DFT results

compound & space group & case & method & remark & result & observed \\
\hline
cubic GaFe₃N₄ & P4̄3m & - & PBEsol+DMFT & - & largest lasting moment of a d shell in the paramagnet 0.582 μB; largest instantaneous moment of a d shell 1.995 μB; mass enhancement of the quasiparticles 1.643 & - \\
orthorhombic gersdorffite (NiAsS) & - & - & BEEF-vdW & doubtful: it includes the strain energy of another functional's geometry & energy of formation -0.30 eV per atom & - \\
MgZn3SSe3 & Cm & (010) surface, 8.0 Å film & HSE06 & - & surface energy 0.37 J/m² & - \\
Sn2TeS6 & P-31m & - & rVV10 & - & volume 24.3 Å³ per atom & - \\
hexagonal V₂IrC & P6₃/mmc & neutral interstitial O, 32-atom cell & PBEsol & - & density of states within about 0.4 eV of the Fermi level 0.606 states/eV per atom & - \\
In4Se3S & P63mc & As substituting for S, 1 in 6 & r2SCAN+D4 & - & substitution energy 1.82 eV & - \\
La2W3O12 & C2/c & Sc substituting for La, 1 in 4 & DD-r2SCANH & - & calculated widest gap near the Fermi level 6.529 eV; calculated gap between filled and empty levels 6.529 eV & - \\
rhombohedral Y₂Pd₆B & R3̄m & - & optB88-vdW & - & density of states within about 0.2 eV of the Fermi level 0.413 states/eV per atom & - \\
ZnMoO4 & P2/c & - & HSE06 & - & calculated band gap 3.72 eV & band gap 3.17 eV (powder, diffuse reflectance) \\
rhombohedral Zr₆AlO & R3̄ & - & PBEsol & - & lowest optical phonon at the zone centre (negative if imaginary) 76.29 cm⁻¹ & - \\
ThOHCl & R-3m & sheet, 2 layers & HISS & doubtful & mean electron mass 2.84 electron masses & - \\
hexagonal YScB₄ & P6/mmm & neutral interstitial C, 24-atom cell, from the pure elements & LDA & doubtful: it includes the strain energy of another functional's geometry & defect formation energy 1.79 eV & - \\
orthorhombic Ag₂SiSeTe₂ & Cmc2₁ & - & MACE-MPA-0 (machine-learned potential) & - & shear modulus (Hill average) 11.14 GPa; Young's modulus (Hill average) 30.34 GPa; Poisson's ratio (Hill average) 0.362; longitudinal speed of sound in a polycrystal 3.084 km/s; transverse speed of sound in a polycrystal 1.435 km/s; elastic Debye temperature 155.6 K & - \\
Ti3WAl2 & P4/mmm & Mo substituting for W, 1 in 4 & optB88-vdW & - & density of states within about 0.4 eV of the Fermi level 0.758 states/eV per atom & - \\
tetragonal Y₂AuIn₈ & P4/mmm & neutral Y self-interstitial, 33-atom cell & r2SCAN & - & density of states within about 0.4 eV of the Fermi level 0.397 states/eV per atom & - \\
NbB2 & P-3m1 & Bi substituting for Nb, 1 in 18 & PBEsol & - & density of states within about 0.4 eV of the Fermi level 0.338 states/eV per atom & - \\